Ti<sub>3</sub>GaC (Pm-3m, #221); PBEsol; volume: 14.0 Å³ per atom
SrSnSO6 (P312); HSE06; c<sub>33</sub>: 135.4 GPa; c<sub>44</sub>: 42.24 GPa; VRH Poisson's ratio: 0.296; longitudinal wave speed c<sub>L</sub> in a polycrystal: 6.293 km/s; v<sub>t</sub> (polycrystal): 3.389 km/s; Debye temperature (elastic): 482.0 K
Li<sub>2</sub>ClBr (I-42d, #122); r²SCAN+D3(BJ)-ATM; static dielectric constant κ: 4.5
MgHg<sub>4</sub>Se<sub>2</sub>Te<sub>3</sub> (R3m, #160); PET-OMat-S (machine-learned potential); frequency of the lowest Γ-point optical mode (negative values denote imaginary frequencies): 14.82 cm-1
Au<sub>3</sub>Cu (P6<sub>3</sub>/mmc, #194); PBEsol; volume: 15.7 Å³ per atom [measured: Au3Cu (Pm-3m): volume 15.76 Å³/atom (diffraction)]
ZrPt2SSe5 (P3m1), +2.25% uniaxial strain along [0001], other dimensions held; GFN1-xTB (tight binding) (remark: doubtful: it relaxed to a cell whose proportions differ from the given one's by over 8%); DOS within ~0.2 eV of E<sub>F</sub>: 0.725 states/eV per atom; total energy per atom referenced to zero strain: 2.323 meV atom⁻¹; axial stress under uniaxial loading (tensile positive): 1.705 GPa
ZrHf2S2Se4 (C2/m); r²SCAN+rVV10; volume: 24.5 Å³ per atom
CaCd<sub>2</sub>ZnTe<sub>4</sub> (R3m, #160); optB88-vdW; calculated minimum vertical band gap: 0.693 eV
TiCuAl (P4/nmm); MACE-MPA-0 (machine-learned potential); volume: 14.6 Å³ per atom
RbIF<sub>6</sub> (R-3, #148); r²SCAN+D3(BJ)-ATM; ΔH<sub>f</sub>: -2.10 eV/atom
Hf2TaSe4Te2 (P3m1), -1% uniaxial strain along [1-100]; r²SCAN+D3(BJ); volume: 25.7 Å³ per atom
Ti<sub>3</sub>W<sub>3</sub>Ge<sub>2</sub>Si (P-62m, #189); HSE06; DOS within ~0.4 eV of E<sub>F</sub>: 0.498 states/eV per atom; G<sub>H</sub>: 94.90 GPa; E<sub>VRH</sub>: 246.5 GPa; c<sub>11</sub>: 349.4 GPa; c<sub>12</sub>: 172.9 GPa; c<sub>13</sub>: 124.9 GPa